Simulation summary

Task: estimate the HSE result for CuAl3P2Se2 (P-4m2).
Answer: calculated energy band gap 1.92 eV

Q: What does HSE give for rhombohedral NaSmTe2 (R-3m) (remark: 4f levels left out)?
A: The calculated energy band gap is 1.79 eV.

Q: What does r²SCAN give for monoclinic Bi3O2S3 (C2/m)?
A: The calculated energy band gap is 0.58 eV.

Q: What does G0W0 with spin-orbit coupling give for Ca2Ta2O7 (C2/m)?
A: The calculated energy band gap is 7.07 eV.

Task: estimate the HSE result for trigonal BaCu2GeS4 (P3_121).
Answer: calculated energy band gap 2.39 eV
When it is measured, the band gap is 2.49 eV (UV-vis diffuse reflectance).

Task: estimate the HSE result for CuCd3InS5 (P1).
Answer: calculated energy band gap 1.50 eV

Q: What does r2SCAN+rVV10 give for tetragonal AgCu2AsTe4 (I-42m)?
A: The calculated energy band gap is 0.00 eV.

Q: What does HSE give for Lu3AlO6 (R-3)?
A: The calculated energy band gap is 6.13 eV.